First-principles data

Crystal & Symmetry & Case & Theory & Remark & Result & experiment \\
\hline
hexagonal WC & P-6m2 & - & PBEsol & - & volume 10.3 Å³/atom & volume = 10.32 Å³/atom (diffraction) \\
IrCo$_{2}$ & P$\bar{3}$m1 & -0.8% biaxial strain in the (0001) plane & LDA & - & density of states within about 0.2 eV of the Fermi level 0.994 states/eV per atom; spin polarisation near the Fermi level -14.81 %; largest spin moment on one atom 1.573 μB & - \\
ordered Cd$_{0.5}$Hg$_{0.5}$Se & P$\bar{4}$m2 & -4.5% biaxial strain in the (001) plane, other dimensions held & LDA & without LO-TO splitting & highest zone-center phonon frequency 227 cm-1 & - \\
PdNi$_{3}$Ge$_{2}$Si$_{2}$ & Pm & +2.4% biaxial strain in the (100) plane, other dimensions held & PBE+rVV10L & - & density of states within about 0.2 eV of the Fermi level 0.326 states/eV per atom; mean in-plane stress, positive in tension 6.876 GPa & - \\
GeSi$_{5}$ & P3m1 & - & MACE-MPA-0 (machine-learned potential) & - & formation energy 0.01 eV/atom & - \\
SnSi$_{5}$ & Imm2 & - & LDA & - & lowest optical phonon at the zone centre (negative if imaginary) 94.15 cm⁻¹ & - \\
InGa$_{2}$Al$_{3}$N$_{6}$ & P3m1 & -3% uniaxial strain along [0001], other dimensions held & PET-OMat-S (machine-learned potential) & - & energy relative to the unstrained cell 11.53 meV/atom; uniaxial stress, positive in tension -10.39 GPa & - \\
La1 Rb1 S2 & #166 & under uniaxial strain of +0.8% in the [0001] direction & r2SCAN & - & hole mass (harmonic mean over directions) 0.746 m_e & - \\
CdZnGeO$_{4}$ & Imma & - & SevenNet-0 (machine-learned potential) & without LO-TO splitting & highest zone-center phonon frequency 595 cm-1 & - \\
sulfur (S) & P3$_{2}$21 & - & revPBE+D3 & - & volume 24.1 Å³/atom & S (Fddd): volume = 25.76 Å³/atom (298 K, diffraction) \\
rhombohedral CsGeCl3 & R3m & +1.5% uniaxial strain along [1-100] & rSCAN & - & energy relative to the unstrained cell 0.194 meV/atom; uniaxial stress, positive in tension 0.200 GPa & - \\
Fe4Co5Zn3O16 & P-4m2 & - & PBE+U & - & formation energy -1.59 eV/atom & - \\
HfTaSi$_{2}$O$_{8}$ & C2/m & - & vdW-DF-C09 & - & density of states within about 0.4 eV of the Fermi level 0.087 states/eV per atom & - \\
Cu$_{2}$WS$_{2}$Se$_{2}$ & Fmm2 & - & PBE+D3(BJ) & - & longest distance from Se to its first shell of neighbours 2.433 Å & - \\
HfSSe & P21/m & - & PBE+D3(BJ) & - & lattice constant a 5.976 Å; lattice constant b 3.656 Å; lattice constant c 6.327 Å; density 6.956 g/cm³; mean distance to the nearest neighbour 2.573 Å; β of the conventional cell 90.76 ° & - \\
AsSbCl3I3 & P3 & - & MACE-MPA-0+D3(BJ) (machine-learned potential) & - & lowest optical phonon at the zone centre (negative if imaginary) 38.64 cm⁻¹ & - \\
Hf$_{3}$S$_{4}$Se$_{2}$ & P$\bar{3}$m1 & P-3m1 order with 17% unlike pairs & r2SCAN+rVV10 & doubtful: it includes the strain energy of another functional's geometry & formation energy -1.77 eV/atom & - \\
PdAuSn8 & C222 & - & PET-OMAD-S (machine-learned potential) & - & volume 24.1 Å³/atom & - \\
K3W4O12 & Im-3m & at 12 GPa & LDA & doubtful & density of states within about 0.4 eV of the Fermi level 0.160 states/eV per atom & - \\
SiGe & Cm & - & LDA & - & energy relative to the I212121 order 2.478 meV/atom & - \\
InGa$_{3}$N$_{3}$Sb & P3m1 & +2% biaxial strain in the (0001) plane & rev-vdW-DF2 & - & strain normal to the (0001) plane -0.681 % & - \\
In$_{3}$PAs$_{2}$ & P6$_{3}$mc & - & PET-OMat-S+D3(BJ) (machine-learned potential) & - & bulk modulus 56 GPa & - \\
MoSSe & - & 2D form & WC & - & mean in-plane Young's modulus of the sheet 121.6 N/m & - \\
ZrWMo$_{2}$N$_{4}$ & P$\bar{3}$m1 & -1.5% biaxial strain in the (11-20) plane, other dimensions held & PBE & doubtful & energy relative to the unstrained cell 13.11 meV/atom & - \\